DFT results

Within r2SCAN+U, Na2CuAuO4 (P2/m) is found to have a bulk modulus of 73 GPa. Ba5Bi3 (P63/mcm) was studied in r2SCAN+rVV10, where its bulk modulus equals 27 GPa. PrNdTe$_{2}$ (P6$_{3}$mc, #186) was studied in r2SCAN+rVV10, where its bulk modulus equals 64 GPa. LuVO$_{3}$ perovskite was studied in r2SCAN+U, where its bulk modulus equals 204 GPa. Within DFT (r2SCAN), Sm2IrO6 (I41/a) is found to have a bulk modulus of 128 GPa. Within DFT (r2SCAN), Ta$_{3}$W$_{2}$B$_{12}$ (R$\bar{3}$m, #166) is found to have a bulk modulus of 298 GPa. LiCu$_{2}$VS$_{4}$ (P222, #16) was studied in DFT (r2SCAN), where its bulk modulus equals 30 GPa. Within DFT (r2SCAN), LiCuFeSnS$_{4}$ (I$\bar{4}$, #82) is found to have a bulk modulus of 58 GPa. dicalcium plumbide (Pnma, #62) was studied in DFT (r2SCAN), where its bulk modulus equals 31 GPa. BeSnN$_{2}$ (Pna2$_{1}$, #33) was studied in DFT (r2SCAN), where its bulk modulus equals 169 GPa. CuRu2O4 (Fd-3m) was studied in DFT (r2SCAN), where its bulk modulus equals 188 GPa. Hf$_{2}$Zr$_{2}$C$_{3}$Cl$_{2}$ (R$\bar{3}$m, #166) was studied in r2SCAN+D4, where its bulk modulus equals 75 GPa. Within DFT (r2SCAN), Cs$_{4}$Al$_{3}$Ti$_{4}$BO$_{16}$ (I$\bar{4}$2m, #121) is found to have a bulk modulus of 102 GPa. Within r2SCAN+U, Lu3Cu6ScIn2O12 (C2/m) is found to have a bulk modulus of 137 GPa. Within r2SCAN+U, CaFeTi2O6 (P42/nmc) is found to have a bulk modulus of 208 GPa. Experimentally, LiNiPO4 (Pnma) has a bulk modulus of 94 GPa (powder, synchrotron XRD in a diamond anvil cell to 39.7 GPa). olivine-type lithium nickel phosphate was studied in r2SCAN+U, where its bulk modulus equals 111 GPa.